DFT results

Task: estimate the HSE12s result for ZrV2N (P4/nmm).
Answer: computed bandgap 0.00 eV

Task: estimate the rVV10 result for C4O2S4 (P21/c) (at 0.5 GPa).
Answer: computed bandgap 2.37 eV

Q: What does PBEsol give for orthorhombic Nb₁₅V (Cmmm) (+6.75% shear strain between [001] and [100])?
A: The computed bandgap is 0.00 eV.

Task: estimate the r2SCAN result for orthorhombic TiIrSi (Pnma).
Answer: computed bandgap 0.00 eV

Q: What does HSE06+D3 give for orthorhombic SeO₂ (Pmc2₁) (-1% biaxial strain in the (010) plane)?
A: The computed bandgap is 5.29 eV.

Task: estimate the GW (G0W0@r²SCAN) result for PbZnTe2 (R3m).
Answer: computed bandgap 1.25 eV

Task: estimate the HSE06 result for In3GaS4 (P3m1).
Answer: computed bandgap 1.58 eV

Task: estimate the PBEsol result for rhombohedral CoAgAl₆ (R3̄).
Answer: computed bandgap 0.00 eV

Q: What does HSE06 give for InAl3PAs3 (Pmm2)?
A: The computed bandgap is 1.91 eV.

Task: estimate the r²SCAN+rVV10 result for alpha-PbO (P4/nmm) (+6.75% shear strain between [100] and [001]).
Answer: computed bandgap 1.49 eV
In the lab, unstrained PbO (tetragonal alpha-PbO (litharge), P4/nmm) shows a band gap of 1.8 eV (single crystal, reflectivity).

Q: What does LDA give for spinel CdGa₂O₄ (at 4 GPa)?
A: The computed bandgap is 1.80 eV.
In experiments on CdGa2O4 (Fd-3m) at ambient pressure, the band gap is 3.5 eV (powder, diffuse reflectance).

Task: estimate the GW (G0W0@HSE06) result for orthorhombic C₄H₆N₂Te₂Ge (Pmmn) (at 1 GPa).
Answer: computed bandgap 4.89 eV

Q: What does HSE06+D3 give for C4H10Cl2N10Zn (C2/c) (+1.2% biaxial strain in the (001) plane)?
A: The computed bandgap is 5.75 eV.

Q: What does DD-RSH-CAM give for C6Cl2N4S2 (P21/c)?
A: The computed bandgap is 3.01 eV.

Q: What does HISS give for monoclinic Ba₂Au₂Sn (C2/c)?
A: The computed bandgap is 0.00 eV.

Q: What does r2SCAN give for orthorhombic Mn₃As (Cmcm) (remark: not the ground state)?
A: The computed bandgap is 0.00 eV.